With DFT (r2SCAN), we obtain for A15 Ti3Ir a density of states within about 0.2 eV of the Fermi energy of 1.221 states/eV per atom.
With DFT (PBEsol), we obtain for ε-HfH2 a calculated electronic band gap of 0.00 eV.
With PET-MAD-S 1.6 (machine-learned potential), we obtain for HfSiC2 (space group P3m1) a mean atomic volume of 13.1 Å^3/atom.
Calculations on cubic VFeSb with rSCAN yield a mean atomic volume of 15.9 Å^3/atom.
Calculations on hexagonal NbMoSiC (space group P-6m2) with DFT (r2SCAN) yield a heat of formation of -0.39 eV atom⁻¹.
With DFT (r2SCAN), we obtain for L12 ZrIr3 (space group Pm-3m) a compression modulus of 290 GPa.
With PET-MAD-S 1.6 (machine-learned potential), we obtain for Ruddlesden-Popper Sr2TiO4 (space group I4/mmm) (-1.5% uniaxial strain along [001], other dimensions held) a strain energy per atom of 2.476 meV/atom and a uniaxial normal stress (compression negative) of -3.931 GPa.
With DFT (PBEsol), we obtain for AlH3 (space group R-3c) (-0.75% biaxial strain in the (0001) plane) a calculated electronic band gap of 2.32 eV. In the lab, unstrained AlH3 (R-3c) shows an optical gap of 3.72 eV (powder, UV-vis diffuse reflectance absorption edge).